Computed values

Formula  Symmetry  Case  experiment  Functional  Remark  Result
Co4GeSi3  No. 146  double counting: fixed, bands: r2scan, kelvin: 600  -  r²SCAN+DMFT at 600 K with a fixed double counting, paramagnetic  -  DMFT bandgap E_g in the PM phase 0.0 eV; DFT+DMFT mass enhancement factor 1.30; Sommerfeld coefficient γ per formula unit from DMFT 4.3 mJ/(mol K²); maximum persistent local magnetic moment along one axis in the paramagnetic state (DMFT) 0.07 μB; maximum DMFT instantaneous local moment √⟨m_z²⟩ 1.30 μB
MnAuNbS4  I222  -  -  r²SCAN+rVV10  -  E_f -0.71 eV atom⁻¹
(-112)-oriented K3MgHf2Ti2Te10 surface  No. 2  -  -  DFT (r2SCAN)  -  ionization potential 4.34 eV
NaFeO2  P41212  (201) surface  -  DFT (r2SCAN)  -  E_surf 1.08 J m⁻²
Gd3In5O12  R-3  -  -  DFT (r2SCAN)  -  atomic volume 14.1 Å^3/atom
In2GeSe5  No. 7  -  -  r²SCAN+rVV10  -  density 5.11 g/cm3; formation energy ΔE_cp relative to the most competing phases 10 meV/atom; crystal binding energy relative to isolated atoms 3.38 eV atom⁻¹
Ga2CrO5  P2/m  -  -  r²SCAN+U+rVV10  -  density 5.36 g/cm3; formation energy ΔE_cp relative to the most competing phases 32 meV/atom; electronic DOS g(E_F) 0.06 per eV per atom
Lu2Co15Ru2  No. 194  -  -  DFT (r2SCAN)  -  largest local moment 1.95 μB; μ_0M 1.37 T; absolute DOS spin polarization at E_F 60 %; magnetic energy difference ΔE = E_other − E_FM (lowest-energy other order) 166 meV per magnetic atom
VBi  No. 63  -  -  r²SCAN+rVV10  -  atomic volume 22.8 Å^3/atom
MnZr3N5  No. 12  -  -  DFT (r2SCAN)  -  E_f -1.50 eV atom⁻¹
Cs3Na2Al3TiF18  No. 8  start: r²SCAN  -  derived from DFT (r²SCAN)  -  starting DFT (r2SCAN) gap for G0W0 5.06 eV
CoF3  No. 15  -  CoF3 (R-3c): volume 12.09 Å³/atom (diffraction)  r²SCAN+U  -  atomic volume 12.0 Å^3/atom
Co3Ir2O7  No. 31  -  -  r²SCAN+U  -  E_f -1.04 eV atom⁻¹
CuNiPd3Se4  No. 4  -  -  DFT (r2SCAN)  -  atomic volume 18.2 Å^3/atom
(01-12)-oriented HgTe surface  No. 164  -  -  r²SCAN+rVV10  perhaps lowered by a distortion  E_surf 0.18 J m⁻²
CaIn2  Imma  -  -  the RPA on formation and cohesion (on r²SCAN's orbitals)  from fcc In  RPA energy of formation ΔE_f -0.39 eV atom⁻¹
La2ZnNiS6  P21/c  -  -  r²SCAN+rVV10  -  atomic volume 20.4 Å^3/atom
AgBi2SbO6  No. 7  -  -  r²SCAN+rVV10  -  density 8.61 g/cm3; formation energy ΔE_cp relative to the most competing phases 67 meV/atom; crystal binding energy relative to isolated atoms 4.07 eV atom⁻¹
Mg4NiMn3O8  No. 21  -  -  r²SCAN+U  -  Young modulus 250 GPa
LaNb3Te3O18  No. 164  -  -  DFT-PBEsol  -  shear modulus G 87.6 GPa; Young modulus 205 GPa
CaNiScO4  P21/c  -  -  r²SCAN+U  the magnetic order is undecided  largest local moment 1.09 μB; μ_0M 0.14 T; magnetic energy difference ΔE = E_other − E_FM (lowest-energy other order) 0.0 meV per magnetic atom
AuGa3O6  No. 10  -  -  hybrid DFT (HSE06)  -  E_f -1.44 eV atom⁻¹
MnGeN2  No. 33  -  -  hybrid DFT (HSE06)  -  calculated smallest valence-to-conduction band separation at the same k-point 3.18 eV
Ca3Zr2O4  No. 164  -  -  DFT (r2SCAN)  -  density 4.68 g/cm3; crystal binding energy relative to isolated atoms 5.98 eV atom⁻¹; electronic DOS g(E_F) 0.152 per eV per atom
nevskite (BiSe)  No. 164  -  -  r²SCAN+D4  -  bulk modulus 33 GPa
Sc2In2N3  No. 164  -  -  DFT (r2SCAN)  -  atomic volume 15.2 Å^3/atom
BaNi2O3  I41/amd  -  -  r²SCAN+U  -  shear modulus G 40 GPa; Young modulus 109 GPa
HfMn2C2  No. 113  -  -  DFT (r2SCAN)  -  E_f -0.45 eV atom⁻¹
LiVWO6  No. 8  -  -  DD-r²SCANH with spin-orbit coupling  -  calculated electronic band gap 5.31 eV
SrHfPtAu2  No. 11  -  -  DFT (r2SCAN)  -  E_f -0.91 eV atom⁻¹
Cu4CrSe5  No. 164  -  -  r²SCAN+rVV10  -  E_f -0.34 eV atom⁻¹
TiTaNb3Te2Se6  No. 194  -  -  DFT-PBEsol  -  density 7.62 g/cm3; electronic DOS g(E_F) 0.27 per eV per atom